PET-OMAD-S (machine-learned potential) predicts that alpha′-Ag3In (space group Pm-3m) (at 7.5 GPa) has a bulk modulus B of 139 GPa.
DFT (PBEsol) predicts that ordered Zr0.5Ti0.5C (space group P4/nmm) (2:2 superlattice) has a bulk modulus B of 243 GPa.
PET-OMat-S (machine-learned potential) gives AlB2N2P (space group P3m1) a bulk modulus B of 195 GPa.
DFT-LDA predicts that LiCu2Al (space group Fm-3m) (fixed LiAg2Al cell) has a bulk modulus B of 35 GPa.
DFT (PBEsol) gives palladium(II) sulfide (space group P42/mmc) a bulk modulus B of 115 GPa.
DFT (PBEsol) gives TaWC (space group P3m1) a bulk modulus B of 301 GPa.
DFT (PBEsol) predicts that HfZrNb2N4 (space group P-6m2) has a bulk modulus B of 302 GPa.
PET-OMAD-S (machine-learned potential) predicts that Pd3Lu (space group Pm-3m) has a bulk modulus B of 153 GPa.
DFT (PBEsol) gives KTaO3 (space group Pm-3m) a bulk modulus B of 204 GPa. Experimentally, it has a bulk modulus of 230 GPa.
DFT (PBEsol) predicts that Ti2CuAl (space group P4/mmm) has a bulk modulus B of 131 GPa.
PET-OMAD-S (machine-learned potential) gives full-Heusler TiNi2Sn (6 GPa) a bulk modulus B of 187 GPa.
EAM (force field) predicts that fcc gold has a bulk modulus B of 146 GPa. Experiment gives it a bulk modulus of 167 GPa (fcc, ultrasonic).